First-principles data

HSE06 hybrid DFT gives trigonal YSc$_4$GaN$_6$ (No. 156) a calculated bandgap of 1.24 eV.
HISS predicts that tetragonal SrPtSn$_2$Ge (No. 107) has a calculated bandgap of 0.00 eV.
HSE06 hybrid DFT gives α-cristobalite GeO2 (P41212) (+1.6% biaxial strain in the (100) plane) a calculated bandgap of 5.54 eV. Measurements on unstrained GeO2 (rutile, P42/mnm) find a band gap of 4.68 eV (10 K, optical absorption).
WC predicts that PtNiSi2 (Pm) (+1.6% biaxial strain in the (001) plane) has a calculated bandgap of 0.00 eV.
r2SCAN meta-GGA predicts that rhombohedral MgCrCl$_6$ (No. 148) has a calculated bandgap of 0.00 eV.
DD-RSH-CAM predicts that Cs2SrTe2O8 (R-3m) has a calculated bandgap of 7.11 eV.
HSE06 hybrid DFT predicts that rhombohedral InAlTe$_2$ (No. 160) has a calculated bandgap of 0.00 eV.
PBEsol+DMFT predicts that rhombohedral Rh$_4$Fe (No. 166) has a calculated bandgap of 0.00 eV.
MS2 predicts that Ga2AlAs3 (C222) has a calculated bandgap of 1.40 eV.
HSE06 hybrid DFT predicts that monoclinic LiAs$_3$O$_8$ (No. 12) (+3% equibiaxial strain in (001)) has a calculated bandgap of 2.71 eV.
HISS+SOC gives rhombohedral Ag$_2$Au$_5$ (No. 166) a calculated bandgap of 0.00 eV.
HSEsol gives monoclinic CaP$_4$ (No. 14) a calculated bandgap of 1.00 eV.